Computed values

1. NaTiNBr [R3m], (0001) plane strained biaxially by +3%, remaining dimensions unchanged: MACE-MPA-0 (machine-learned potential) strain energy Es 16.64 meV/atom, average in-plane stress (tensile positive) 5.037 GPa
2. Pb2HfTiO6 [R3m]: HSEsol theoretical energy band gap 4.04 eV
3. Pb2ZrHfO6 [Fm-3m], lattice parameters set to Pb2ZrTiO6 values: PBEsol avg. NN distance rNN 2.176 Å, mean Hf-site bond distance (CN = 6) 2.005 Å
4. zirconium tetrachloride (ZrCl4) [P2/c], under uniaxial strain of -4.5% in the [010] direction, other dimensions fixed: PBE+D3(BJ) (remark: doubtful) directional harmonic mean hole mass ⟨1/mh*⟩⁻¹ 1.662 mₑ
5. lithium fluoride (LiF), at p = 10 GPa: rSCAN volume per atom 7.0 Å³/atom; vs measured: LiF (Fm-3m) at ambient pressure: volume 8.17 Å³/atom (diffraction)
6. lithium niobite (LiNbO2) [P-6m2]: PBEsol (remark: doubtful: it includes the strain energy of another functional's geometry) heat of formation -1.92 eV/atom
7. GeHf2O6 [C222], biaxial ε∥ = +0.5%, (100) plane: PBE volume per atom 22.3 Å³/atom
8. NdVZn5 [Pnma]: PBE heat of formation -0.15 eV/atom
9. β-silicon nitride, initial space group P63/m: HSE06@PBE theoretical min. direct gap 6.033 eV; vs measured: Si3N4 (cubic spinel, Fd-3m): band gap 4.8 eV (powder, soft X-ray absorption and emission spectroscopy)
10. InGaSSe, sheet: PBEsol (remark: without LO-TO splitting) top zone-centre optical mode 300 cm^-1
11. vacancy-ordered double perovskite Cs2SnBr6 [Fm-3m]: PBE volume per atom 39.5 Å³/atom
12. MgPbSSe [R3m], biaxial ε∥ = -0.8%, (11-20) plane: PBE out-of-plane strain normal to (11-20) 0.691 %
13. HfZrGe2O8 [Amm2], lattice parameters set to HfZrTi2O8 values: PBEsol directional harmonic mean hole mass ⟨1/mh*⟩⁻¹ 2.043 mₑ
14. ZrTi7Si8 [Pmmm], +1% axial strain in the [100] direction: MACE-MPA-0 (machine-learned potential) volume per atom 15.0 Å³/atom
15. GeSi3C4 [P3m1], -1% biaxial strain in the (0001) plane: r²SCAN volume per atom 10.5 Å³/atom
16. ScPb2NbO6 [Amm2]: r²SCAN directional harmonic mean hole mass ⟨1/mh*⟩⁻¹ 0.619 mₑ
17. Ga7P6As [Imm2]: PBE electron band mass 0.09 mₑ
18. InGaSb2N4 [P3m1]: PBEsol mass density 6.030 g/cc, avg. NN distance rNN 2.075 Å, unit-cell edge length a 3.489 Å, unit cell dimension c 12.64 Å, mean Sb-site bond distance (CN = 4) 2.321 Å
19. K3TaO8 [I-42m], biaxial ε∥ = +0.8%, (001) plane: PBEsol directional harmonic mean hole mass ⟨1/mh*⟩⁻¹ 3.718 mₑ, strain energy Es 0.393 meV/atom, average in-plane stress (tensile positive) 0.766 GPa
20. GaAl3N4 [Pmm2]: PET-MAD-S 1.6 (machine-learned potential) (remark: without LO-TO splitting) top zone-centre optical mode 761 cm^-1
21. InGaAlN3 [Cm]: LDA theoretical energy band gap 1.25 eV
22. Cd5S2Se2Te [I-4m2]: r²SCAN theoretical energy band gap 0.92 eV
23. β-gallium(II) sulfide, biaxial ε∥ = -0.75%, (0001) plane: PBE+D3 theoretical energy band gap 1.63 eV; vs measured: unstrained GaS (P63/mmc): band gap 2.53 eV
24. Y2TaNbO8 [C2], +0.75% uniaxial strain along [001]: MACE-MPA-0 (machine-learned potential) strain energy Es 0.488 meV/atom, uniaxial stress (+ tensile, − compressive) 1.637 GPa
25. Li2HfWO6 [C2]: CHGNet 0.3.0 (machine-learned potential) volume per atom 12.8 Å³/atom
26. AlNO4 [P3221]: MACE-MPA-0 (machine-learned potential) (remark: without LO-TO splitting) top zone-centre optical mode 968 cm^-1
27. In2GaP2As [P3m1], +1% biaxial strain in the (10-10) plane: PBEsol volume per atom 24.8 Å³/atom
28. NiCu3 [R-3m], biaxial ε∥ = +0.5%, (0001) plane: PBE unit-cell edge length a 2.547 Å, unit cell dimension c 24.85 Å, mass density 8.895 g/cc, avg. NN distance rNN 2.525 Å, shortest center-to-vertex distance in the Cu coordination polyhedron 2.518 Å, maximum distance from Cu to its first-shell neighbors 2.563 Å
29. Co2Ni5 [Immm], under uniaxial strain of +2% in the [100] direction, other dimensions fixed: PBEsol avg. NN distance rNN 2.439 Å, shortest center-to-vertex distance in the Ni coordination polyhedron 2.428 Å, maximum distance from Ni to its first-shell neighbors 2.490 Å
30. In3GaTe4 [P3m1], (0001) plane strained biaxially by -3%, remaining dimensions unchanged: PBE+D3(BJ) electron band mass 0.29 mₑ
31. gallium phosphide (GaP), (110) plane strained biaxially by +2%, remaining dimensions unchanged: revPBE electron band mass 0.20 mₑ; vs measured: unstrained GaP (F-43m): electron mass 0.35 m_e (298 K)
32. Al3Ta3N8 [P-6]: PBE electron band mass 0.86 mₑ